First-principles data

DFT (LDA) gives CaZrO$_{3}$ (calcium zirconium oxide) (P3m1) (-1% biaxial strain in the (0001) plane) a volume of 12 Å³ per atom. When unstrained CaZrO3 (Pm-3m) is measured, the volume is 12.99 Å³/atom (diffraction).
DFT-PBEsol gives La$_{2}$YAl$_{3}$O$_{9}$ (lanthanum yttrium aluminum oxide) (Cmmm) (at 12 GPa) a volume of 10 Å³ per atom.
SCAN predicts that zinc-blende GaN (F-43m) has a volume of 12 Å³ per atom. Experiment gives GaN (P63mc) a volume of 11.52 Å³/atom (diffraction).
DFT-r2SCAN gives Bi1 Fe1 La1 O6 Sc1 (R3) (-1.5% uniaxial strain along [0001]) (remark: not the ground state) a volume of 13 Å³ per atom.
DFT-PBEsol gives Ga$_{2}$AlAs$_{3}$ (gallium aluminum arsenide) (P6$_{3}$mc) a volume of 23 Å³ per atom.
DFT-PBE predicts that ordered Al$_{0.5}$InGa$_{0.5}$O$_{3}$ (R3) has a volume of 11 Å³ per atom.
DFT-PBEsol gives O3 Si1 Zn1 (Imm2) (+1% biaxial strain in the (010) plane) a volume of 9 Å³ per atom. Experimentally, unstrained O3 Si1 Zn1 (C2/c) has a volume of 11.05 Å³/atom (diffraction).
PET-MAD-S 1.6+D3(BJ) (machine-learned potential) predicts that BiSb3SeTe5 (R3m) has a volume of 32 Å³ per atom.
PET-OMAD-S (machine-learned potential) predicts that NbTi$_{3}$C$_{4}$ (niobium titanium carbide) (Pmmm) has a volume of 10 Å³ per atom.
DFT-PBE predicts that TaVN$_{2}$ (tantalum vanadium nitride) (P$\bar{6}$m2) has a volume of 10 Å³ per atom.
r2SCAN+rVV10 gives Ge1 S7 Sb3 Sc1 (P3m1) (-2% uniaxial strain along [0001]) a volume of 23 Å³ per atom.
DFT-r2SCAN predicts that LaBiAl$_{2}$O$_{6}$ (lanthanum bismuth aluminum oxide) (I$\bar{4}$2m) has a volume of 11 Å³ per atom.